DFT results

Ca$_{4}$PSe$_{2}$Cl in I4/mmm | DFT (r2SCAN) | computed VBM–CBM gap 1.91 eV
ScAgCu2F8 in I-4 | hybrid DFT (HSE06) | volume per atom 12.6 Å3/atom
Zn$_{2}$HgCdTe$_{2}$Se$_{2}$ in P1 | hybrid DFT (HSE06) | volume per atom 28.9 Å3/atom
Ga2Se2Te in I41md, +1% biaxial strain in the (100) plane | MACE-MPA-0 (machine-learned potential) | volume per atom 30.5 Å3/atom [experimental value: unstrained Ga2Se2Te (I41md): volume = 28.26 Å³/atom (diffraction)]
ReTiSe4 in Cmmm | DFT-PBEsol | formation energy from the elements -0.44 eV/atom
Re$_{3}$TaS$_{5}$Te$_{3}$ in Pm | r2SCAN+D3(BJ) | volume per atom 20.7 Å3/atom
SbPS in P4/nmm | r2SCAN+D3(BJ) | volume per atom 19.6 Å3/atom
GaB$_{4}$P$_{4}$Sb in Imm2 | vdW-DF3-opt2 | formation energy from the elements -0.11 eV/atom
CoAg3 in Pm-3m | AM05 | highest spin magnetic moment among all atomic sites 1.555 μ_B | Hill-averaged Poisson ratio 0.362 | longitudinal wave velocity of the polycrystalline aggregate 4.165 km/s | polycrystalline transverse sound velocity 1.937 km/s | Debye temperature Θ$_{D}$ from the average sound velocity 262.1 K
B2 AlRe | OFR2 | density of states N(E) averaged over approximately E$_{F}$ ± 0.2 eV 1.033 states/eV per atom | ⟨v$_{F}$⟩ 5.669 10⁵ m/s
HfPbSiO$_{5}$ in C2/c, +1.5% isotropic strain within the (100) plane | GLLB-SC | computed VBM–CBM gap 5.94 eV
molybdenum chromium nitride Mo$_{3}$CrN$_{4}$ in R-3m | WC | spin polarization near E$_{F}$ 25.40 %